{"compound": "B2 Co1 W2", "space_group": "Immm", "system": "(100) facet, 7.9 Å thick layer", "method": "RPBE", "workfunction [eV]": 4.3}
{"compound": "rock-salt cesium chloride", "space_group": "Fm-3m", "system": "Te incorporated on the Cl sublattice, sublattice concentration 1/16", "method": "DFT (PBEsol)", "cell spin magnetic moment [μB]": 1, "largest atomic spin magnetic moment [μB]": 0.344}
{"compound": "Sc2Sb2SeTe5", "space_group": "Cm", "method": "DFT (PBEsol)", "volume [A^3/atom]": 27}
{"compound": "La1 Ni2 Si1", "space_group": "R-3m", "experimental value": "volume 17.63 Å³/atom (293 K, diffraction)", "method": "SevenNet-0 (machine-learned potential)", "volume [A^3/atom]": 18}
{"compound": "HfTa2Si6", "space_group": "C222", "system": "(001) surface, 19.9 Å film", "method": "WC", "density of states within about 0.2 eV of the Fermi energy [states/eV per atom]": 0.386}
{"compound": "In1 O6 Sc3", "space_group": "Pc", "method": "DFT (PBE)", "volume [A^3/atom]": 12}
{"compound": "gallium(II) sulfide", "space_group": "R-3m", "system": "2D sheet, 4 ML", "method": "PBE+D3(BJ)", "mean nearest-neighbour distance [angstrom]": 2.358, "thickness excluding van der Waals radii [angstrom]": 27.73, "average interlayer spacing [angstrom]": 7.695}
{"compound": "HfTiSi2", "space_group": "Pmn21", "method": "RPBE", "theoretical bandgap energy [eV]": 0.0}
{"compound": "CsRbPt3S4", "space_group": "Fmm2", "method": "DFT (PBE)", "transverse wave speed cT in a polycrystalline solid [km s⁻¹]": 1.036, "elastic Debye temperature θD [K]": 113.6}
{"compound": "h-MgO", "space_group": "P63/mmc", "experimental value": "MgO (rock-salt, Fm-3m): band gap 7.8 eV (approximate)", "method": "DFT (PBEsol)", "theoretical bandgap energy [eV]": 3.2}
{"compound": "Cd5 Se2 Te3", "space_group": "Cm", "system": "Bi incorporated on the Te sublattice (site 1 of 3), sublattice concentration 1/9", "method": "PBE+D3(BJ)", "remark": "doubtful: the moment doesn't fit the electron count, so bands are partly filled on this k-mesh", "cell spin magnetic moment [μB]": 0.528, "largest atomic spin magnetic moment [μB]": 0.094}
{"compound": "WSeS", "space_group": "C2/m", "system": "sheet, 2 layers", "method": "rev-vdW-DF2", "ionization potential (IP) [eV]": 5.2}
{"compound": "Mg4InSb", "space_group": "R-3m", "system": "neutral Mg-on-In antisite, 24-atom cell", "method": "DFT (PBEsol)", "mean outward relaxation of the nearest neighbours around the defect [angstrom]": 0.018, "max. displacement of host atoms [angstrom]": 0.030}
{"compound": "W3Mo", "space_group": "Cmmm", "system": "(010) surface, 4.4 Å film", "method": "DFT-LDA", "mean nearest-neighbour distance [angstrom]": 2.574, "geometric slab thickness excluding atomic radii [angstrom]": 2.077, "minimum nearest-neighbour distance [angstrom]": 2.543}
{"compound": "Co1 Fe1", "system": "slab model of the (001) surface, ~8 Å thick ({110} of the parent cubic lattice)", "method": "revPBE", "density of states within about 0.2 eV of the Fermi energy [states/eV per atom]": 1.250, "spin polarisation in the vicinity of the Fermi level [%]": -70.45, "largest atomic spin magnetic moment [μB]": 2.632}
{"compound": "Ga2 In1 O6 Sc1", "space_group": "Cm", "method": "DFT (PBE)", "mean interatomic distance between indium and its 6 nearest neighbouring atoms [angstrom]": 2.197, "mean interatomic distance between scandium and its 6 nearest neighbouring atoms [angstrom]": 2.149}